Simulation summary

rhombohedral BaCaTi$_{2}$O$_{6}$ [#146] by HSE → cell volume per atom 12.2 Å³/atom
cubic Sn [#206] by r²SCAN+rVV10 → cell volume per atom 31.6 Å³/atom [measured: Sn (I41/amd): volume = 27.05 Å³/atom (diffraction)]
monoclinic SrSc$_{2}$Se$_{4}$ [#10], spin polarization neglected by HSEsol → cell volume per atom 26.4 Å³/atom
tetragonal GaRh$_{3}$Se$_{6}$ [#141] by r²SCAN → cell volume per atom 21.5 Å³/atom
tetragonal Zr$_{2}$Bi [#139] by r²SCAN+rVV10 → cell volume per atom 23.6 Å³/atom
orthorhombic CsYbGaSe$_{3}$ [#63] by r²SCAN → cell volume per atom 31.7 Å³/atom
orthorhombic CsLiBa$_{2}$La$_{4}$NF$_{15}$ [#65] by r²SCAN+rVV10 → cell volume per atom 16.0 Å³/atom
monoclinic PbNb$_{2}$O$_{6}$ [#15] by r²SCAN+rVV10 → cell volume per atom 13.0 Å³/atom [measured: PbNb2O6 (R3m): volume = 13.62 Å³/atom (diffraction)]